La2Se3 (R-3m) / PBE0@PBE / calculated band gap Eg 3.58 eV; vs observed: La2Se3 (I-43d): band gap = 2.3 eV
greenockite (cadmium sulphide), under biaxial strain of +0.75% in the (0001) plane / PBEsol / calculated band gap Eg 0.96 eV; vs observed: unstrained CdS (P63mc): band gap = 2.42 eV
ZnSiN₂ (zinc silicon nitride) (R3m), under biaxial strain of +0.5% in the (0001) plane / PBE / calculated band gap Eg 0.54 eV
In3GaTe2Se2, sheet, +1% uniaxial strain in its plane, at right angles to a shortest lattice vector / HSE06 / calculated band gap Eg 2.06 eV
CoPtNi₂Si₄ (Pm) / rSCAN / calculated band gap Eg 0.00 eV
Ge₅Si₂C (P3m1), +1% (0001) biaxial strain, out-of-plane dimension fixed / GFN1-xTB (tight binding) / calculated band gap Eg 0.00 eV
Zn₃S₂Se (P3m1), P3m1 ordered phase, 33% dissimilar pairs / PBEsol+D3(BJ) / calculated band gap Eg 1.64 eV
Th3Si2 (P4/mbm) / r2SCAN+SOC / calculated band gap Eg 0.00 eV
TaVO₅ (I4mm) / PBE (remark: doubtful: the gap is so narrow that the bands may be crossed or inverted) / calculated band gap Eg 0.07 eV
La₄BiSb (Cmmm) / AM05 / calculated band gap Eg 0.00 eV
Ta₃Co₈Al (C2/m), at 4.5 GPa / PBE / calculated band gap Eg 0.00 eV
WRuO₄ (Cmmm), under biaxial strain of -1% in the (010) plane / PBEsol / calculated band gap Eg 0.00 eV
zinc-blende indium(III) phosphide (F4̄3m) / GW (G0W0@PBE) / calculated band gap Eg 1.18 eV; vs observed: band gap = 1.35 eV (cubic (-43m))
AuScTe₂ (P4/mmm) / LDA / calculated band gap Eg 0.00 eV
ordered Sn₀.₂Si₀.₈C (P3m1), under biaxial strain of +1.5% in the (0001) plane / GFN1-xTB (tight binding) / calculated band gap Eg 2.09 eV
ordered In₀.₇₅Ga₀.₂₅Te (I422), under biaxial strain of -3% in the (110) plane / HSEsol / calculated band gap Eg 0.30 eV
YGa₃N₄ (Pmmm), cell parameters taken from YSc₃N₄ / PBEsol / calculated band gap Eg 0.00 eV
Mg₃SSeTe (P3m1) / GW (G0W0@PBE) / calculated band gap Eg 2.58 eV
InAl₅As₆ (Pmm2), cell parameters taken from GaAl₅As₆ / HSE06@PBE / calculated band gap Eg 1.84 eV
PdAu₂Cu (P3m1), at 8 GPa / PBE / calculated band gap Eg 0.00 eV
Pb₃WO₅BrCl (Cmcm), under biaxial strain of -3% in the (010) plane / r2SCAN+SOC / calculated band gap Eg 2.32 eV
InAlO₃ (C2/m), at 6 GPa / HSE06@PBE / calculated band gap Eg 4.31 eV
Cd₂SnS₂Te (Imm2), cell parameters taken from Pb₂SnS₂Te / PBEsol / calculated band gap Eg 0.00 eV
BiSbSeTe₂ (Cm), under biaxial strain of +3% in the (001) plane / r2SCAN+rVV10 / calculated band gap Eg 0.49 eV